With r2SCAN, we obtain for BaNbF6 in P-1 a barium electric field gradient (Vzz) of 7.60 ×10²¹ V/m², an EFG asymmetry parameter η at the Ba site of 0.58, an abs(CQ) for Ba of 43.4 MHz, a highest nuclear quadrupole resonance frequency of barium of 22.9 MHz, a niobium electric field gradient (Vzz) of 10.1 ×10²¹ V/m² and an EFG asymmetry parameter η at the Nb site of 0.55.

With r2SCAN, we obtain for Mg4Zn5 in I4/mmm, #139 a formation energy from the elements of 0.0 eV/atom.

Calculations on Na2PtO2 in Immm, #71 with r2SCAN yield a ⟨V_Bader⟩(Na) of 8.4 Å^3, a ⟨V_Bader⟩(Pt) of 24.4 Å^3 and a ⟨V_Bader⟩(O) of 13.2 Å^3.

Calculations on CaZr4Rh5 in P4/mmm, #123 with r2SCAN yield a number of 4d electrons per zirconium atom in filled states of 2.9, a centre of gravity of the occupied Zr 4d states with respect to the Fermi energy of -3.10 eV, a number of 4d electrons per rhodium atom in filled states of 8.4 and a centre of gravity of the occupied Rh 4d states with respect to the Fermi energy of -3.02 eV.

Calculations on Zr2Ir in I4/mcm with r2SCAN yield an orbital-resolved DOS at EF for Zr 4d (eV⁻¹ per Zr atom) of 1.08 and an orbital-resolved DOS at EF for Ir 5d (eV⁻¹ per Ir atom) of 0.38.

With r2SCAN+rVV10 shifted to the HSE06 gap, we obtain for ordered Cs0.25K0.5Li0.25Cl in Cmcm, #63 a refractive index n (λ → ∞) of 1.57, a high-frequency dielectric constant of 2.46, a 589 nm refractive index of 1.58, a long-wavelength birefringence of 0.006, a birefringence value (Δn) at λ = 589 nm of 0.006 and an Abbe number (νd) of 51.

Calculations on Ca2ZnWO6 in C2/m with r2SCAN yield an energy spacing of the two uppermost valence bands of 0.08 eV.

With r2SCAN, we obtain for TmB2C2 in P4/mbm a volume-normalised absorption cross-section of a small spherical particle in water over 400–700 nm of 26 μm²/μm³ and a volume-normalised absorption cross-section of a small spherical particle in water over 700–1350 nm of 15 μm²/μm³.

Calculations on Ca3SiN3H in C2/c, #15 with r2SCAN yield an electron effective mass for density of states calculations of 2.6 m_e, an effective conduction band density of states (300 K) of 1.1e+20 cm^-3, a ΔE to next CB of 0.00 eV, a hole effective mass of 5.3 m_e, a hole density-of-states effective mass of 6.5 m_e and a NV (300 K) of 4.2e+20 cm^-3.

Calculations on Ti6MnGa2 in P-62m, #189 with r2SCAN yield a number of 4p electrons per gallium atom in filled states of 2.7 and a centre of gravity of the occupied Ga 4p states with respect to the Fermi energy of -2.31 eV.

Calculations on Ti3Pd4 in R-3, #148 with r2SCAN yield a colour parameter L* of 76, an a* of -2, a CIE b* of 4 and a CIE 1976 a,b chroma of 5.

With r2SCAN, we obtain for Zr3AgO in Pm-3m, #221 a cell volume per atom of 18 Å³/atom.

With r2SCAN, we obtain for tricalcium tellurate in R3, #146 a tellurium electric field gradient (Vzz) of 0.21 ×10²¹ V/m² and an EFG asymmetry parameter η at the Te site of 0.00.

With r2SCAN, we obtain for MgSi in Pnma, #62 a colour parameter L* of 79, an a* of -1, a CIE b* of -3 and a CIE 1976 a,b chroma of 4.

With r2SCAN, we obtain for VCo3Ni4 in I4/mmm a ħω_p of 3.95 eV, a root mean square (RMS) electron velocity on the Fermi surface of 3.06 ×10⁵ m/s, a ρλ of 10.8 ×10⁻¹⁶ Ω m², a minimum plasma frequency of 2.96 eV, a maximum plasma frequency of 4.36 eV and an electrical resistivity times electron mean free path (ρ·λ) for transport along the best axis of 8.98 ×10⁻¹⁶ Ω m².

Calculations on CaMgB14 in Imma, #74 with r2SCAN yield a nearest-neighbour spacing d(B–B) of 1.75 angstrom, a distance between the nearest magnesium and boron atoms of 2.17 angstrom and a distance between the nearest calcium and boron atoms of 2.48 angstrom.

Calculations on Hg2RuF6 in C2/m with r2SCAN+rVV10 yield a magnetic moment of 0.0 Bohr magnetons per atom.

With r2SCAN+rVV10, we obtain for ordered Ba0.5Ca2.5As2 in C2/m, #12 an electron effective mass along [010] of 0.70 m_e, an electron effective mass along an axis tilted 12 degrees from [10−1] of 0.78 m_e and an electron effective mass along an axis tilted 32 degrees from [101] of 1.1 m_e.

With r2SCAN, we obtain for Gd4Hf3O12 in P-1 a second-order elastic constant C44 of 86.4 GPa, a second-order elastic constant C55 of 80.1 GPa, a second-order elastic constant C66 of 87.1 GPa, a second-order elastic constant C14 of -7.6 GPa, a second-order elastic constant C15 of 6.8 GPa and a second-order elastic constant C16 of -4.6 GPa.

Calculations on Pd4AuHgAs in P4/mmm with r2SCAN yield a formation energy from the elements of -0.3 eV/atom.

Calculations on BaBiSe3 in P212121, #19 with r2SCAN+rVV10 yield a cell volume per atom of 30 Å³/atom. In experiments on BaBiSe3 (P212121), the volume is 30.14 Å³/atom (diffraction).

Calculations on Ca3Pt3Si in C2/m, #12 with r2SCAN yield a ρλ product along the least favorable axis of 43.8 ×10⁻¹⁶ Ω m².

Calculations on ScFe2B2 in I4/mmm, #139 with r2SCAN yield an imaginary part of the interband dielectric function at 3 eV of 15 and an imaginary part of the interband dielectric function at 5 eV of 7.2.

With r2SCAN, we obtain for Tm2Ni2Sn in P4/mbm, #127 a real part of the relative permittivity at 633 nm of -2.0 and an imaginary relative permittivity (2nk) at 633 nm of 19.